Relaxed structures from a DFT study of Be on Si's site in Si2CN4 (Aea2)

They can include metastable forms and reference structures, such as a clean host or a free molecule. Learned potentials proposed many of the starting structures, and made any amorphous part.

A periodic cell (BeC24N96Si47, charge +2), relaxed in r2SCAN with forces of up to 0.22 eV/Å left:
168
Lattice="0 -13.9259 0 0 0 -14.5487 10.9346 -6.963 -7.2743" pbc="T T T"
N 10.828 -8.13 -21.488
Si 7.678 -18.094 -19.5
N 10.898 -15.289 -19.4
N 7.906 -5.833 -19.36
Si 10.614 -16.947 -19.325
Si 8.739 -9.805 -19.341
C 8.183 -6.999 -19.215
N 8.446 -8.164 -19.032
N 9.016 -17.257 -18.775
N 7.494 -10.75 -18.606
N 10.238 -10.277 -18.617
Si 8.791 -16.804 -17.069
N 8.467 -15.151 -16.986
Si 10.383 -9.874 -16.951
Si 6.02 -4.157 -17.029
C 8.199 -13.979 -16.859
Si 7.625 -11.159 -16.937
Si 4.891 -9.788 -16.927
N 5.67 -5.801 -16.826
N 7.935 -12.812 -16.703
N 10.734 -8.238 -16.738
C 5.431 -6.979 -16.73
N 5.185 -8.155 -16.576
N 7.542 -17.714 -16.295
N 4.792 -3.213 -16.255
N 10.263 -17.153 -16.226
N 6.11 -10.76 -16.18
N 3.348 -10.203 -16.216
N 8.872 -10.229 -16.19
Si 7.682 -18.064 -14.607
Si 4.929 -16.776 -14.585
Si 10.399 -16.746 -14.554
Si 3.185 -9.794 -14.585
Si 2.187 -4.169 -14.558
Si 5.943 -11.142 -14.512
Si 8.697 -9.788 -14.537
C 8.207 -6.954 -14.365
N 5.252 -15.15 -14.29
N 10.795 -15.129 -14.332
C 5.456 -13.962 -14.297
C 10.914 -13.931 -14.311
N 8.347 -8.15 -14.338
C 2.633 -7.014 -14.295
N 2.504 -5.824 -14.294
N 8.069 -5.756 -14.336
N 5.661 -12.777 -14.235
N 2.768 -8.218 -14.242
N 6.156 -17.73 -13.852
N 8.861 -17.066 -13.847
N 7.441 -10.699 -13.757
N 10.214 -10.141 -13.784
N 0.684 -3.81 -13.784
N 3.431 -3.252 -13.8
N 0.465 -10.437 -13.681
N 4.614 -10.271 -13.748
N 1.761 -10.527 -13.564
Si 8.687 -16.691 -12.185
N 2.695 -12.758 -12.221
Si 5.976 -4.167 -12.19
C 2.77 -13.968 -12.09
Si 7.657 -11.076 -12.093
Si 4.9 -9.807 -12.097
Si 10.394 -9.749 -12.117
C 0.095 -7.114 -12.052
Si 0.532 -4.23 -12.122
Si 3.257 -2.882 -12.136
N 5.222 -8.161 -11.951
C 5.393 -6.968 -11.958
N 0.228 -5.923 -11.964
N 2.861 -15.153 -11.944
N 8.169 -15.113 -11.877
C 8.113 -13.905 -11.89
Si 2.259 -11.178 -11.93
N 10.765 -8.122 -11.873
C 10.854 -6.918 -11.867
N 5.548 -5.773 -11.914
N 10.924 -19.64 -11.798
N 8.039 -12.704 -11.834
N 7.503 -17.752 -11.46
N 10.21 -16.978 -11.441
N 2.046 -3.841 -11.365
N 4.791 -3.185 -11.375
N 6.144 -10.719 -11.332
N 3.44 -10.187 -11.25
N 8.883 -10.112 -11.347
N 0.767 -10.937 -11.167
Si 7.688 -18.156 -9.835
Si 10.379 -16.678 -9.755
Si 4.901 -16.647 -9.725
Si 8.764 -9.768 -9.671
Si 2.206 -4.194 -9.683
Si 6.016 -11.047 -9.649
Si 3.26 -9.811 -9.575
N 5.091 -15.007 -9.52
C 5.393 -13.842 -9.467
Si 0.567 -11.24 -9.507
C 8.086 -6.989 -9.461
N 7.706 -5.839 -9.475
N 10.581 -15.055 -9.365
C 10.837 -13.877 -9.427
N 5.685 -12.681 -9.353
N 8.427 -8.132 -9.378
C 2.687 -7.013 -9.41
N 2.549 -5.819 -9.434
N 2.814 -8.211 -9.334
C 0.003 -0.099 -9.343
N 0.212 -12.845 -9.174
N 8.866 -17.174 -9.027
N 6.315 -17.391 -8.857
N 7.527 -10.692 -8.908
N 4.804 -10.101 -8.882
N 10.266 -10.111 -8.91
N 0.699 -3.825 -8.929
N 3.46 -3.249 -8.944
N 2.102 -10.848 -8.838
Si 7.764 -16.611 -7.867
Be 10.909 -18.308 -7.806
N 7.767 -15.024 -7.481
N 5.4 -5.778 -7.362
C 7.905 -13.839 -7.257
Si 5.859 -4.199 -7.269
Si 3.208 -2.832 -7.277
N 10.444 -19.677 -7.235
Si 2.217 -11.145 -7.154
Si 7.674 -11.035 -7.231
Si 4.931 -9.779 -7.203
Si 10.419 -9.752 -7.23
Si 0.496 -4.163 -7.249
N 2.818 -15.136 -7.098
C 5.362 -6.969 -7.147
C 10.629 -6.938 -7.095
C 2.708 -13.942 -6.976
N 8.064 -12.686 -6.979
N 0.099 -5.772 -6.96
N 5.312 -8.145 -6.92
N 2.603 -12.752 -6.805
N 7.41 -17.706 -6.602
N 0.663 -10.761 -6.511
N 6.16 -10.729 -6.474
N 3.421 -10.124 -6.471
N 8.897 -10.101 -6.482
N 2.016 -3.806 -6.514
N 4.722 -3.18 -6.524
Si 4.926 -16.728 -4.853
Si 0.474 -11.083 -4.832
Si 5.977 -11.091 -4.798
Si 3.238 -9.776 -4.801
Si 2.185 -4.151 -4.835
N 5.267 -15.097 -4.637
C 5.429 -13.904 -4.613
C 2.685 -6.97 -4.562
N 2.539 -5.774 -4.553
N 5.594 -12.713 -4.542
N 2.827 -8.167 -4.508
N 6.199 -17.673 -4.149
N 2.03 -10.797 -4.129
N 4.76 -10.115 -4.056
N 0.679 -3.752 -4.086
N 3.425 -3.195 -4.104
Si 2.108 -11.153 -2.447
Si 0.53 -4.119 -2.415
Si 3.272 -2.831 -2.433
N 2.913 -15.137 -2.158
C 2.688 -13.953 -2.161
N 2.468 -12.769 -2.095
N 0.137 -5.734 -2.134
N 0.602 -10.746 -1.833
N 2.055 -3.799 -1.674

A periodic cell (BeC24N96Si47, charge +2), relaxed in r2SCAN with forces of up to 0.24 eV/Å left:
168
Lattice="0 -13.9259 0 0 0 -14.5487 10.9346 -6.963 -7.2743" pbc="T T T"
N 10.781 -8.141 -21.526
N 10.853 -15.191 -19.625
Si 10.463 -16.809 -19.51
Si 7.649 -18.074 -19.444
Si 8.727 -9.751 -19.372
C 8.226 -6.95 -19.162
N 8.037 -5.761 -19.228
N 8.419 -8.13 -19.035
N 8.938 -17.126 -18.764
N 7.464 -10.681 -18.625
N 10.218 -10.212 -18.64
Si 8.772 -16.736 -17.051
Si 7.721 -11.091 -16.961
Si 10.419 -9.791 -16.98
N 5.593 -8.123 -16.978
Si 6.014 -4.084 -16.983
N 8.442 -15.094 -16.909
C 8.274 -13.903 -16.851
Si 5.103 -9.697 -16.906
C 5.615 -6.917 -16.864
N 8.115 -12.713 -16.754
N 10.846 -8.175 -16.772
N 5.653 -5.727 -16.732
N 7.532 -17.643 -16.252
N 10.252 -17.105 -16.244
N 6.227 -10.748 -16.182
N 3.562 -10.11 -16.223
N 8.906 -10.1 -16.219
N 4.761 -3.165 -16.241
N 0.618 -12.921 -14.953
Be 1.101 -11.493 -14.666
Si 7.675 -18.03 -14.563
Si 4.9 -16.726 -14.56
Si 10.397 -16.725 -14.551
C 0.232 -14.014 -14.627
Si 2.17 -4.167 -14.552
Si 6.052 -11.105 -14.501
Si 3.342 -9.798 -14.533
Si 8.732 -9.742 -14.543
N 2.956 -8.163 -14.36
C 2.744 -6.979 -14.351
N 5.237 -15.093 -14.318
N 10.775 -15.098 -14.326
C 5.44 -13.905 -14.304
C 10.9 -13.897 -14.313
N 8.3 -8.129 -14.294
C 8.177 -6.93 -14.339
N 2.525 -5.793 -14.297
N 8.047 -5.731 -14.331
N 5.635 -12.716 -14.241
N 6.143 -17.678 -13.838
N 8.898 -17.087 -13.764
N 2.204 -10.803 -13.803
N 7.571 -10.764 -13.78
N 4.875 -10.075 -13.788
N 10.252 -10.071 -13.8
N 0.649 -3.813 -13.806
N 3.389 -3.193 -13.819
Si 2.268 -11.138 -12.152
C 0.025 -7.032 -12.153
Si 5.95 -4.141 -12.172
Si 8.719 -16.752 -12.082
Si 7.702 -11.105 -12.103
Si 4.969 -9.773 -12.095
Si 10.38 -9.713 -12.125
Si 0.503 -4.192 -12.135
Si 3.211 -2.843 -12.14
N 2.804 -15.159 -11.866
C 2.689 -13.959 -11.862
N 10.741 -8.086 -11.857
C 5.462 -6.965 -11.872
N 0.134 -5.856 -11.938
N 5.592 -5.767 -11.922
N 8.461 -15.11 -11.798
C 8.274 -13.916 -11.839
N 2.563 -12.762 -11.789
N 8.111 -12.723 -11.81
N 5.335 -8.159 -11.755
N 7.457 -17.711 -11.406
N 0.708 -10.771 -11.435
N 6.171 -10.78 -11.372
N 3.444 -10.154 -11.368
N 8.876 -10.08 -11.361
N 2.016 -3.848 -11.387
N 4.734 -3.181 -11.404
N 10.214 -17.158 -11.191
Si 7.544 -18.047 -9.73
Si 4.867 -16.746 -9.727
Si 0.527 -11.124 -9.73
Si 6.01 -11.127 -9.701
Si 3.258 -9.799 -9.701
Si 8.719 -9.7 -9.693
Si 2.178 -4.173 -9.7
Si 10.134 -16.594 -9.559
C 5.526 -13.957 -9.452
N 0.135 -12.738 -9.472
C 0.023 -0.013 -9.514
N 5.339 -15.15 -9.436
N 5.743 -12.771 -9.395
N 2.909 -8.172 -9.42
N 8.411 -8.05 -9.432
C 2.75 -6.977 -9.441
C 8.276 -6.855 -9.432
N 2.594 -5.781 -9.395
N 8.168 -5.646 -9.366
N 10.86 -15.121 -9.291
N 8.536 -16.802 -9.024
N 4.761 -10.202 -8.953
N 6.019 -3.88 -8.982
N 0.664 -3.825 -8.953
N 3.351 -3.136 -8.973
N 2.018 -10.748 -8.943
N 7.485 -10.643 -8.932
N 10.22 -10.117 -8.937
N 10.832 -17.351 -7.862
Si 8.364 -16.546 -7.351
Si 2.164 -11.086 -7.256
Si 7.653 -10.995 -7.267
Si 4.935 -9.792 -7.307
Si 10.394 -9.753 -7.26
Si 5.888 -4.197 -7.3
Si 0.494 -4.128 -7.272
Si 3.215 -2.785 -7.296
N 5.391 -8.19 -7.068
N 2.875 -15.082 -7.003
C 2.72 -13.888 -7.009
C 8.084 -13.807 -6.961
N 8.098 -12.618 -7.04
C 5.463 -6.991 -7.033
N 0.09 -5.738 -6.96
N 10.097 -17.022 -6.87
N 2.578 -12.689 -6.942
N 5.544 -5.793 -6.921
N 8.085 -15.013 -6.802
N 7.427 -17.712 -6.57
N 3.404 -10.075 -6.558
N 0.668 -10.703 -6.452
N 6.122 -10.744 -6.485
N 8.863 -10.059 -6.506
N 2.014 -3.764 -6.536
N 4.729 -3.175 -6.546
Si 4.896 -16.778 -4.87
Si 3.254 -9.648 -4.93
Si 2.141 -4.119 -4.868
Si 6.012 -11.188 -4.834
Si 0.545 -11.066 -4.749
N 5.198 -15.148 -4.556
C 5.484 -13.987 -4.616
N 5.782 -12.821 -4.614
N 3.256 -8.029 -4.582
C 2.822 -6.895 -4.628
N 2.411 -5.774 -4.606
C 0.058 -13.874 -4.542
N 0.328 -12.701 -4.438
N 6.163 -17.685 -4.119
N 2.074 -10.604 -4.096
N 0.654 -3.726 -4.098
N 3.406 -3.243 -4.104
N 4.619 -10.413 -3.957
Si 3.183 -11.187 -2.947
N 3.152 -12.776 -2.565
C 3.002 -13.974 -2.423
Si 0.496 -4.099 -2.431
Si 3.243 -2.868 -2.44
N 2.835 -15.143 -2.23
N 0.137 -5.76 -2.209
C 0.027 -6.946 -2.14
N 2.016 -3.796 -1.679

A periodic cell (BeC12N48Si23, charge +2), relaxed in HSE06:
84
Lattice="10.9346 0 0 5.4673 -6.963 -7.2743 5.4673 6.963 -7.2743" pbc="T T T"
C 16.306 -0.018 -14.44
C 21.641 0.052 -14.326
N 13.696 1.227 -12.192
C 13.696 0.018 -12.068
N 18.825 1.149 -12
N 13.706 -1.168 -11.936
C 19.135 -0.008 -11.892
N 19.425 -1.165 -11.745
N 11.776 3.057 -11.129
Si 13.224 -4.232 -9.751
Si 7.638 -4.217 -9.713
Si 10.41 -2.786 -9.663
Si 15.91 -2.723 -9.701
Si 16.998 2.884 -9.68
Si 8.844 4.098 -9.745
N 16.573 1.261 -9.484
Si 11.587 2.752 -9.474
Si 14.294 4.161 -9.549
N 10.543 -1.141 -9.403
C 16.345 0.086 -9.443
N 16.091 -1.086 -9.349
C 10.92 -0.006 -9.309
N 11.289 1.122 -9.157
N 17.091 -3.749 -9.069
N 7.606 3.178 -8.963
N 8.944 -3.345 -8.911
N 14.4 -3.245 -8.935
N 10.319 3.75 -8.902
N 15.831 3.867 -8.873
N 11.83 -3.473 -8.78
N 13.111 3.157 -8.806
Be 16.399 -4.375 -7.805
Si 13.26 -2.68 -7.794
N 10.915 -5.794 -7.355
N 13.304 -1.093 -7.414
Si 8.675 -2.817 -7.321
Si 7.719 2.809 -7.284
N 15.983 -5.733 -7.188
Si 11.325 -4.211 -7.207
Si 10.438 4.129 -7.23
Si 15.976 4.225 -7.195
N 8.214 -1.246 -7.08
C 8.139 -0.038 -7.081
C 13.435 0.076 -7.134
Si 13.233 2.864 -7.127
N 8.058 1.148 -7.047
N 10.749 5.775 -6.97
N 5.447 5.83 -6.88
N 13.58 1.213 -6.815
N 12.85 -3.746 -6.519
N 6.219 3.165 -6.506
N 11.678 3.214 -6.471
N 8.926 3.75 -6.509
N 5.993 -3.449 -6.372
N 10.083 -3.277 -6.441
N 14.458 3.841 -6.449
N 7.243 -3.525 -6.259
Si 13.172 -4.144 -4.878
Si 6.03 2.743 -4.858
Si 8.729 4.161 -4.86
Si 10.435 -2.755 -4.807
N 5.446 -1.33 -4.845
N 10.727 -1.106 -4.757
C 5.566 -0.123 -4.775
Si 11.475 2.882 -4.793
Si 14.268 4.162 -4.78
Si 5.189 -2.983 -4.721
C 10.884 0.082 -4.65
N 5.69 1.064 -4.693
Si 7.801 -4.16 -4.609
N 11.021 1.266 -4.523
N 3.601 -3.326 -4.172
N 11.711 -3.662 -4.074
N 7.546 3.125 -4.105
N 13.035 3.17 -4.106
N 10.253 3.916 -4.11
N 8.982 -3.155 -3.952
N 4.844 3.698 -4.023
N 3.067 -1.216 -2.383
C 2.753 -0.059 -2.291
N 2.448 1.094 -2.167
N 7.783 1.117 -2.152
C 8.119 -0.037 -2.106
N 8.409 -1.187 -2.014

A periodic cell (BeC12N48Si23, charge -2), relaxed in HSE06 with forces of up to 0.11 eV/Å left:
84
Lattice="10.9346 0 0 5.4673 -6.963 -7.2743 5.4673 6.963 -7.2743" pbc="T T T"
C 10.945 0.032 -14.296
C 16.399 0.007 -14.323
N 13.81 -1.177 -11.867
N 19.295 -1.201 -11.862
C 13.649 0.015 -11.883
C 19.133 -0.013 -11.888
N 18.956 1.173 -11.856
N 13.493 1.2 -11.834
Si 7.634 -4.132 -9.671
Si 13.145 -4.14 -9.696
Si 15.903 -2.868 -9.662
Si 10.398 -2.827 -9.696
Si 11.471 2.826 -9.706
Si 16.93 2.815 -9.689
Si 8.734 4.148 -9.695
Si 14.208 4.131 -9.695
N 10.791 -1.188 -9.479
N 16.189 -1.183 -9.463
C 10.942 0.001 -9.485
C 16.382 -0.005 -9.468
N 11.091 1.191 -9.441
N 16.567 1.186 -9.43
N 17.093 -3.804 -8.969
N 14.352 -3.187 -8.952
N 11.627 -3.783 -8.948
N 8.897 -3.177 -8.948
N 7.513 3.182 -8.943
N 12.98 3.177 -8.938
N 10.246 3.774 -8.936
N 15.718 3.785 -8.94
Be 6.006 -4.137 -7.281
Si 11.47 -4.128 -7.268
Si 8.706 -2.847 -7.259
Si 14.246 -2.846 -7.259
Si 7.67 2.823 -7.267
Si 13.143 2.808 -7.264
Si 10.404 4.143 -7.265
Si 15.888 4.201 -7.26
N 8.435 -1.165 -7.06
N 13.732 -1.212 -7.073
C 8.244 0.013 -7.061
C 13.618 -0.023 -7.069
N 5.639 -5.766 -7.044
N 11.084 -5.768 -7.024
N 8.072 1.204 -7.013
N 13.487 1.174 -7.02
N 10.782 5.779 -7.025
N 5.326 5.768 -6.946
N 7.522 -3.76 -6.523
N 12.984 -3.8 -6.52
N 10.265 -3.157 -6.523
N 15.718 -3.143 -6.527
N 6.151 3.16 -6.529
N 11.626 3.186 -6.513
N 8.887 3.798 -6.516
N 14.365 3.767 -6.524
Si 7.65 -4.124 -4.904
Si 4.938 -2.834 -4.898
Si 6.002 2.807 -4.855
Si 14.208 4.128 -4.853
Si 13.15 -4.148 -4.847
Si 10.401 -2.824 -4.843
Si 11.47 2.83 -4.828
Si 8.734 4.163 -4.836
N 10.774 -1.188 -4.571
C 5.461 -0.008 -4.584
C 10.93 0.001 -4.612
N 5.637 1.183 -4.577
N 11.082 1.19 -4.608
N 5.283 -1.19 -4.531
N 6.16 -3.763 -4.089
N 11.631 -3.784 -4.093
N 3.43 -3.195 -4.084
N 8.897 -3.198 -4.088
N 7.514 3.179 -4.1
N 12.997 3.166 -4.107
N 4.786 3.772 -4.098
N 10.246 3.799 -4.099
N 8.354 -1.198 -2.169
C 2.758 0.004 -2.205
C 8.193 -0.009 -2.2
N 2.64 1.192 -2.228
N 8.014 1.175 -2.19
N 2.894 -1.192 -2.148

A periodic cell (BeC12N48Si23, charge -1, net moment 1 μB), relaxed in HSE06 with forces of up to 0.13 eV/Å left:
84
Lattice="10.9346 0 0 5.4673 -6.963 -7.2743 5.4673 6.963 -7.2743" pbc="T T T"
C 10.94 0.005 -14.269
C 16.402 0.005 -14.318
N 13.797 -1.184 -11.9
N 19.3 -1.196 -11.871
C 13.648 0.009 -11.896
C 19.136 -0.008 -11.892
N 18.973 1.179 -11.87
N 13.485 1.194 -11.846
Si 7.637 -4.134 -9.673
Si 13.147 -4.14 -9.697
Si 15.902 -2.862 -9.674
Si 10.402 -2.824 -9.695
Si 11.468 2.823 -9.705
Si 16.941 2.801 -9.698
Si 14.204 4.136 -9.698
Si 8.734 4.152 -9.695
N 10.793 -1.187 -9.481
N 16.189 -1.182 -9.468
C 10.943 0.002 -9.477
C 16.377 -0.004 -9.466
N 11.091 1.192 -9.425
N 16.552 1.188 -9.416
N 11.629 -3.786 -8.95
N 17.099 -3.787 -8.967
N 14.355 -3.188 -8.956
N 8.901 -3.183 -8.949
N 7.52 3.167 -8.948
N 12.983 3.175 -8.942
N 10.25 3.787 -8.943
N 15.728 3.79 -8.944
Si 11.469 -4.134 -7.27
Be 6.039 -4.025 -7.298
Si 8.719 -2.843 -7.265
Si 14.238 -2.848 -7.268
Si 7.687 2.815 -7.275
Si 13.133 2.797 -7.271
Si 10.412 4.147 -7.271
Si 15.86 4.116 -7.271
N 8.424 -1.17 -7.053
N 13.771 -1.205 -7.071
C 13.652 -0.016 -7.059
N 5.703 -5.784 -7.028
N 11.082 -5.77 -7.021
C 8.216 0.005 -7.045
N 8.018 1.192 -6.988
N 13.525 1.182 -7.001
N 10.791 5.776 -7.017
N 5.234 5.777 -6.885
N 7.524 -3.758 -6.522
N 12.983 -3.797 -6.524
N 10.268 -3.159 -6.524
N 15.708 -3.186 -6.524
N 6.177 3.218 -6.522
N 11.627 3.177 -6.521
N 8.898 3.787 -6.524
N 14.357 3.776 -6.523
Si 7.655 -4.125 -4.892
Si 4.937 -2.84 -4.889
Si 13.149 -4.142 -4.85
Si 10.405 -2.823 -4.845
Si 6.007 2.813 -4.846
Si 11.467 2.822 -4.837
Si 14.202 4.131 -4.836
Si 8.738 4.155 -4.844
N 5.286 -1.188 -4.57
N 10.781 -1.193 -4.56
C 5.459 -0.006 -4.63
C 10.931 -0.003 -4.612
N 5.629 1.186 -4.64
N 11.076 1.186 -4.613
N 6.161 -3.769 -4.089
N 11.63 -3.79 -4.096
N 3.426 -3.186 -4.086
N 8.898 -3.191 -4.087
N 7.518 3.176 -4.102
N 12.993 3.161 -4.11
N 4.788 3.777 -4.1
N 10.248 3.796 -4.105
C 2.746 0 -2.196
C 8.2 -0.008 -2.19
N 2.627 1.187 -2.218
N 8.016 1.175 -2.188
N 2.863 -1.199 -2.122
N 8.384 -1.194 -2.134

A periodic cell (BeC12N48Si23, net moment 2 μB), relaxed in HSE06 with forces of up to 0.14 eV/Å left:
84
Lattice="10.9346 0 0 5.4673 -6.963 -7.2743 5.4673 6.963 -7.2743" pbc="T T T"
C 10.889 0.046 -14.333
C 16.409 0.003 -14.317
N 19.279 -1.198 -11.857
C 13.66 0.009 -11.892
C 19.128 -0.007 -11.894
N 13.497 1.193 -11.886
N 18.975 1.18 -11.884
N 13.82 -1.185 -11.846
Si 7.706 -4.168 -9.712
Si 13.126 -4.155 -9.703
Si 10.402 -2.811 -9.699
Si 15.839 -2.798 -9.709
Si 11.476 2.82 -9.701
Si 16.949 2.814 -9.697
Si 8.748 4.128 -9.694
Si 14.202 4.134 -9.703
N 10.762 -1.182 -9.461
C 10.935 0.004 -9.466
N 16.285 -1.208 -9.398
C 16.442 -0.014 -9.434
N 11.107 1.19 -9.423
N 16.595 1.171 -9.422
N 14.362 -3.212 -8.953
N 11.618 -3.779 -8.95
N 17.119 -3.729 -8.942
N 8.885 -3.192 -8.945
N 7.521 3.173 -8.942
N 12.989 3.172 -8.941
N 10.255 3.778 -8.938
N 15.724 3.777 -8.947
Si 11.469 -4.137 -7.27
Si 14.236 -2.848 -7.26
Si 7.675 2.819 -7.264
Si 13.131 2.8 -7.272
Si 10.411 4.148 -7.268
Si 15.853 4.135 -7.278
Be 6.037 -4.071 -7.219
Si 8.722 -2.834 -7.249
N 5.677 -5.746 -7.103
N 8.46 -1.158 -7.075
N 13.856 -1.194 -7.082
C 13.676 -0.011 -7.058
N 11.11 -5.775 -7.026
C 8.213 0.01 -7.049
N 7.972 1.188 -6.982
N 13.49 1.176 -6.992
N 10.774 5.778 -7.01
N 16.137 5.816 -6.96
N 12.978 -3.779 -6.523
N 7.517 -3.742 -6.523
N 10.263 -3.169 -6.524
N 15.705 -3.219 -6.518
N 6.168 3.244 -6.519
N 11.625 3.177 -6.516
N 8.896 3.784 -6.521
N 14.355 3.78 -6.524
Si 7.661 -4.123 -4.892
Si 13.151 -4.142 -4.852
Si 4.946 -2.841 -4.879
Si 10.41 -2.825 -4.849
Si 5.996 2.817 -4.85
Si 11.463 2.81 -4.846
Si 14.197 4.143 -4.844
Si 8.722 4.157 -4.848
N 5.293 -1.188 -4.617
N 10.793 -1.192 -4.582
C 5.454 -0.002 -4.648
C 10.931 -0.002 -4.6
N 5.609 1.192 -4.631
N 11.069 1.192 -4.559
N 6.168 -3.772 -4.086
N 11.634 -3.789 -4.093
N 3.43 -3.188 -4.087
N 8.904 -3.191 -4.092
N 7.51 3.176 -4.101
N 12.991 3.154 -4.11
N 4.775 3.781 -4.098
N 10.243 3.787 -4.101
C 2.693 -0.027 -2.182
C 8.198 -0.012 -2.188
N 2.481 1.155 -2.184
N 8.013 1.172 -2.182
N 2.893 -1.205 -2.126
N 8.388 -1.195 -2.138

A periodic cell (BeC12N48Si23, charge -1, net moment 1 μB), relaxed in HSE06 with forces of up to 0.15 eV/Å left:
84
Lattice="10.9346 0 0 5.4673 -6.963 -7.2743 5.4673 6.963 -7.2743" pbc="T T T"
C 10.9 0.033 -14.268
C 16.404 0.005 -14.319
N 13.8 -1.185 -11.88
N 19.308 -1.195 -11.865
C 13.649 0.009 -11.893
C 19.135 -0.007 -11.892
N 13.489 1.194 -11.859
N 18.963 1.179 -11.877
Si 7.632 -4.135 -9.672
Si 13.142 -4.139 -9.697
Si 15.901 -2.862 -9.669
Si 10.398 -2.827 -9.694
Si 11.473 2.817 -9.703
Si 16.941 2.802 -9.696
Si 14.202 4.139 -9.701
Si 8.738 4.151 -9.694
N 10.787 -1.191 -9.477
N 16.191 -1.183 -9.461
C 10.946 -0.004 -9.475
C 16.376 -0.004 -9.462
N 11.105 1.185 -9.427
N 16.552 1.189 -9.418
N 17.092 -3.798 -8.964
N 14.35 -3.185 -8.955
N 11.624 -3.788 -8.95
N 8.896 -3.185 -8.948
N 7.519 3.176 -8.946
N 12.986 3.177 -8.939
N 10.252 3.775 -8.941
N 15.726 3.793 -8.943
Be 6.041 -4.06 -7.294
Si 11.466 -4.133 -7.27
Si 8.713 -2.842 -7.263
Si 14.237 -2.85 -7.267
Si 7.682 2.818 -7.272
Si 13.129 2.799 -7.267
Si 10.408 4.148 -7.269
Si 15.856 4.126 -7.272
N 8.433 -1.165 -7.058
N 13.821 -1.198 -7.055
N 5.676 -5.759 -7.008
N 11.093 -5.77 -7.02
C 8.219 0.009 -7.05
C 13.671 -0.012 -7.049
N 8.015 1.195 -6.995
N 13.512 1.181 -6.998
N 10.787 5.778 -7.021
N 5.22 5.797 -6.913
N 7.521 -3.758 -6.523
N 12.977 -3.785 -6.521
N 10.263 -3.163 -6.523
N 15.702 -3.216 -6.521
N 6.171 3.227 -6.521
N 11.624 3.181 -6.517
N 8.894 3.789 -6.521
N 14.356 3.778 -6.522
Si 7.654 -4.127 -4.896
Si 4.936 -2.846 -4.889
Si 13.143 -4.141 -4.848
Si 10.402 -2.819 -4.846
Si 6.009 2.813 -4.847
Si 11.469 2.823 -4.832
Si 14.202 4.132 -4.835
Si 8.74 4.159 -4.84
N 5.288 -1.191 -4.613
N 10.775 -1.189 -4.57
C 5.464 -0.008 -4.65
C 10.93 0.001 -4.611
N 5.638 1.183 -4.64
N 11.082 1.189 -4.605
N 6.16 -3.768 -4.087
N 11.627 -3.784 -4.094
N 3.427 -3.192 -4.085
N 8.896 -3.194 -4.089
N 7.519 3.178 -4.101
N 12.996 3.163 -4.108
N 4.787 3.772 -4.1
N 10.25 3.795 -4.101
C 2.749 0.001 -2.196
C 8.197 -0.006 -2.193
N 2.617 1.187 -2.214
N 8.021 1.178 -2.187
N 2.882 -1.197 -2.13
N 8.371 -1.194 -2.144

A periodic cell (BeC12N48Si23, charge +1, net moment 3 μB), relaxed in HSE06 with forces of up to 0.14 eV/Å left:
84
Lattice="10.9346 0 0 5.4673 -6.963 -7.2743 5.4673 6.963 -7.2743" pbc="T T T"
C 10.882 0.031 -14.342
C 16.411 -0.002 -14.313
N 13.532 1.208 -12.056
C 13.679 0.015 -11.999
N 13.825 -1.169 -11.914
N 19.281 -1.194 -11.861
C 19.13 -0.003 -11.895
N 18.984 1.185 -11.884
Si 7.699 -4.174 -9.72
Si 13.133 -4.15 -9.702
Si 10.413 -2.807 -9.707
Si 15.838 -2.795 -9.714
Si 11.472 2.823 -9.684
Si 16.952 2.808 -9.699
Si 8.745 4.131 -9.69
Si 14.203 4.15 -9.68
C 10.928 0.005 -9.458
N 10.734 -1.179 -9.428
N 16.289 -1.21 -9.399
C 16.449 -0.017 -9.434
N 11.119 1.188 -9.437
N 16.603 1.168 -9.421
N 14.365 -3.204 -8.952
N 11.622 -3.774 -8.949
N 17.116 -3.731 -8.944
N 8.887 -3.198 -8.948
N 7.521 3.169 -8.942
N 12.992 3.173 -8.938
N 10.253 3.785 -8.937
N 15.728 3.771 -8.945
Si 11.486 -4.153 -7.275
Be 5.976 -4.1 -7.259
Si 8.779 -2.779 -7.287
Si 14.25 -2.838 -7.26
Si 7.668 2.825 -7.268
Si 13.13 2.795 -7.266
Si 10.413 4.147 -7.266
Si 15.851 4.106 -7.275
N 5.681 -5.764 -7.12
N 13.874 -1.191 -7.066
N 11.116 -5.779 -7.024
N 8.365 -1.187 -6.996
C 8.159 -0.001 -7.016
C 13.689 -0.01 -7.047
N 7.954 1.174 -6.989
N 13.496 1.176 -6.988
N 10.766 5.775 -7.002
N 16.141 5.803 -6.974
N 12.986 -3.768 -6.521
N 7.503 -3.706 -6.513
N 10.25 -3.201 -6.519
N 15.732 -3.209 -6.508
N 6.167 3.229 -6.514
N 11.623 3.172 -6.517
N 8.899 3.764 -6.523
N 14.355 3.78 -6.523
Si 13.153 -4.143 -4.851
Si 4.938 -2.831 -4.863
Si 8.727 4.146 -4.857
Si 7.671 -4.122 -4.812
Si 10.417 -2.825 -4.84
Si 5.995 2.813 -4.842
Si 11.463 2.807 -4.848
Si 14.193 4.147 -4.844
N 5.312 -1.192 -4.591
N 10.79 -1.194 -4.61
C 5.463 -0.005 -4.63
C 10.929 -0.003 -4.612
N 5.614 1.189 -4.623
N 11.063 1.189 -4.56
N 6.169 -3.774 -4.08
N 11.633 -3.793 -4.095
N 3.426 -3.18 -4.083
N 8.901 -3.172 -4.078
N 12.993 3.149 -4.11
N 7.509 3.191 -4.099
N 4.772 3.782 -4.1
N 10.244 3.792 -4.105
C 2.686 -0.023 -2.158
C 8.204 -0.002 -2.182
N 8.015 1.181 -2.18
N 2.895 -1.198 -2.123
N 8.399 -1.185 -2.128
N 2.46 1.16 -2.126
